Computed values

Crystal, Space group, Theory, Remark, Result, measured
KBa4Bi3O, I4/mcm, r2SCAN meta-GGA, -, mean atomic volume 38.4 Å³ per atom, "volume = 37.22 Å³/atom (293 K, diffraction)"
zinc-blende GaP, "F4̄3m, no. 216", r2SCAN meta-GGA, -, calculated E_g (direct) 2.36 eV, "smallest direct gap = 2.78 eV (zincblende, 300 K, at zone centre)"
pyrite-type RhTe₂, -, r2SCAN meta-GGA, -, calculated VBM–CBM gap 0.00 eV, "band gap = 0 eV (a metal, no gap)"
O₃RbTa, "R3m, no. 160", HSE06 hybrid DFT, -, calculated E_g (direct) 4.41 eV, -
Ca₃O₆V, "Cmc2₁, no. 36", "HSE06, on the structure from r²SCAN", -, high-frequency dielectric constant ε_∞ 5.67, -
AsSc₅Se₅, "C2/m, no. 12", r2SCAN meta-GGA, -, G 51 GPa; modulus of elasticity in tension 124 GPa, -
Th5CSb3, P63/mcm, r2SCAN meta-GGA, -, mean atomic volume 27.0 Å³ per atom, -
Ba₃NiO₄(0001) slab, "R3̄c, no. 167", r2SCAN meta-GGA, may be polar, surface energy σ 0.75 J m-2, -
Cu₂In₂MgS₅, "Cm, no. 8", "r²SCAN with the gap of HSE06, with independent particles", -, highest principal refractive index n_max (1310 nm) 2.58, -
Ag₂CaO₄, "I4₁/a, no. 88", r²SCAN+U, -, G 49 GPa; modulus of elasticity in tension 129 GPa, -
CuLuO₃, "Pnma, no. 62", r²SCAN+U, -, mean atomic volume 10.9 Å³ per atom, -
CaCo₂Si₂, "I4/mmm, no. 139", r2SCAN meta-GGA, -, electrical resistivity due to phonon scattering at 300 K along the least resistive direction 8.40 μΩ cm, -